Computed values

## Eu₂ZnAl₃ in R-3m
WC results
computed bandgap energy: 0.0 eV

## rutile MgF2 in P42/mnm, -1.6% biaxial strain in the (001) plane
GW (G0W0 from PBE) results
computed bandgap energy: 11.3 eV
experiment: unstrained MgF2 (P42/mnm): band gap = 12.0 eV

## ordered ZnSe₀.₅Te₀.₅ in P3m1
PBE0 results
computed bandgap energy: 1.8 eV
experiment: ZnSe0.5Te0.5 (alloy, F-43m): band gap = 2.12 eV

## Mg3CdZn2S6 in P3m1
revPBE results
computed bandgap energy: 2.0 eV

## YScInN₃ in Pm
HSEsol results
computed bandgap energy: 2.2 eV

## Ba₂ZrHfO₆ in P4/mmm, cell parameters taken from Ba₂ZrTiO₆
HSE results
computed bandgap energy: 4.9 eV

## Mn3S4 in Fd-3m, +3.6% biaxial strain in the (111) plane
GGA-PBE results
computed bandgap energy: 0.0 eV

## ordered PdSe₁.₅S₀.₅ in P2₁
optB88-vdW results
computed bandgap energy: 0.0 eV

## CdPbS₂ in P-4m2, cell parameters taken from CdHgS₂
GGA-PBE results
computed bandgap energy: 0.9 eV

## Y₃Ga₂Al₃N₈ in P3m1
HSE06@PBE results
computed bandgap energy: 2.6 eV

## Ge2SbInTe5 in P3m1
optB86b-vdW results
computed bandgap energy: 0.2 eV

## MgZn₅O₆ in C222
r2SCAN+rVV10 results
computed bandgap energy: 1.5 eV

## WCrS2Se2 in P3m1, +1.12% shear strain between [11-20] and [0001]
GW (G0W0 from PBEsol) results
computed bandgap energy: 0.8 eV

## 8H-ZnS in P63mc, +1.6% biaxial strain in the (0001) plane
HSE06@PBE results
computed bandgap energy: 3.1 eV
experiment: unstrained ZnS (8H, P63mc): band gap = 3.83 eV

## BaPSe₃ in P2₁/c, -0.8% [001] uniaxial strain
HSE06@PBE results
computed bandgap energy: 3.1 eV

## ZnSnO3 in C2/m
LDA results
computed bandgap energy: 1.4 eV
experiment: ZnSnO3 (R-3): optical gap = 3.7 eV (at an unstated temperature, by optical absorption)